Simulation summary

## HgIn$_2$S$_4$ (mercury indium sulfide) (P$\bar{4}$2m)
PBE results
volume: 27.0 Å³ per atom
experimental value: HgIn2S4 (Fd-3m): volume = 22.57 Å³/atom (diffraction)